Calculated properties

We ran PBE on hexagonal Y3Co13B2 (P6/mmm, No. 191) and found that its formation energy per atom is -0.23 eV/atom. When CuPt-ordered InAs0.5Sb0.5 (R3m, No. 160) (biaxially strained by +1.5% in the (10-10) plane, cell otherwise fixed) is calculated with PBEsol (remark: doubtful), the density of electronic states g(E) within roughly 0.2 eV on either side of the Fermi level is 0.040 states/eV per atom. When hexagonal Cu7Al2Ga2 (P-6m2, No. 187) is calculated with MACE-MPA-0 (machine-learned potential), the c44 is 24.45 GPa. We ran r2SCAN on tetragonal Ba3Si4 (P4_2/mnm, No. 136) (ε_biax = +1.5% in the (110) plane) and found that its average volume per atom is 31.9 Å3/atom. When cubic ordered CuI0.25Cl0.75 (P-43m, No. 215) (ε_biax = -2% in the (111) plane) is calculated with PBEsol, the conduction-band effective mass is 0.19 m_0. When a sheet of W3S4Se2 (+3% uniaxial strain along a shortest lattice vector, other dimensions held) is calculated with PBEsol (remark: doubtful), the electron affinity (EA) is 3.68 eV. We ran r2SCAN on rhombohedral VW2N3 (R32, No. 155) (42% unlike-species pairs, R32 ordering) (remark: doubtful: it includes the strain energy of another functional's geometry) and found that its ΔE relative to the R32 ordered structure (67% unlike pairs) is 15.06 meV per atom. When tetragonal KBaI2Br (P4/mmm, No. 123) is calculated with AM05, the average volume per atom is 56.0 Å3/atom. We ran PBEsol on monoclinic Sn3GeSi2N8 (Pm, No. 6) (ε_biax = -2.4% in the (001) plane) and found that its calculated E_gap is 1.16 eV. We ran PBE+D3(BJ) on trigonal MoSTe (P-3m1, No. 164) and found that its average volume per atom is 20.6 Å3/atom. When trigonal InGa3Al2N6 (P3m1, No. 156) is calculated with HSE06@PBE, the calculated lowest direct band-gap energy E_dir is 1.986 eV. We ran PBE on 2H-Si0.5Ge0.5 and found that its G_VRH is 55.03 GPa, its E_Hill is 132.6 GPa and its total energy with respect to the Pmm2 structure is 16.61 meV per atom. When monoclinic GeBi2S2Te2 (Cm, No. 8) is calculated with r2SCAN, the average volume per atom is 31.7 Å3/atom. When tetragonal RuCo2PdSi8 (P4/mmm, No. 123) is calculated with SCAN, the density of electronic states g(E) within roughly 0.4 eV on either side of the Fermi level is 0.303 states/eV per atom. When tetragonal ordered InP0.2As0.8 (I-4, No. 82) is calculated with PBE, the calculated lowest direct band-gap energy E_dir is 0.160 eV. Experiment gives GaN (hexagonal, P63mc) a band gap of 3.44 eV (298 K). We ran r2SCAN on hexagonal gallium mononitride (P6_3/mmc, No. 194) and found that its calculated E_gap is 1.62 eV. Experimentally, unstrained Co0.5Mn0.5B (alloy, Pnma) has a saturation moment per atom of 0.4245 μB (VSM). We ran PBE on orthorhombic MnCoB2 (Pmn2_1, No. 31) (ε_[100] = +0.8%, uniaxial) and found that its magnetization M is 0.48 μ_B/atom. We ran PBE+U on monoclinic InFeF4 (C2/c, No. 15) and found that its highest spin magnetic moment among all atomic sites is 4.400 μB. As measured, ZrO2 (monoclinic, P21/c) has a smallest direct gap of 5.3 eV (electron energy loss spectroscopy). We ran PBE0 on anatase-type zirconium(IV) oxide (I4_1/amd, No. 141) and found that its calculated lowest direct band-gap energy E_dir is 6.607 eV. We ran PET-OMat-S (machine-learned potential) on tetragonal MnCuGa2 (P4/mmm, No. 123) and found that its c44 is 47.85 GPa, its Voigt-Reuss-Hill Poisson ratio ν_VRH is 0.317, its polycrystalline longitudinal elastic wave velocity vl is 4.677 km/s, its S-wave velocity of the polycrystalline material is 2.420 km/s and its Debye temperature from elastic constants is 338.5 K. When orthorhombic CuTaS3 (Pnma, No. 62) (biaxially strained by +2.4% in the (001) plane, cell otherwise fixed) is calculated with PBEsol, the average nearest-neighbor distance ⟨dNN⟩ is 2.278 Å, the shortest S–neighbor distance in the first coordination shell is 2.263 Å and the longest S bond length in the first coordination shell is 2.706 Å. We ran PBEsol on orthorhombic Ni3Cu (Cmmm, No. 65) and found that its average volume per atom is 10.6 Å3/atom. We ran PBE+U on Sr3VO5 (I4/mcm) and found that its formation energy per atom is -2.94 eV/atom. When tetragonal TiMoRu2N2 (P4mm, No. 99) is calculated with LDA, the formation energy per atom is -0.08 eV/atom.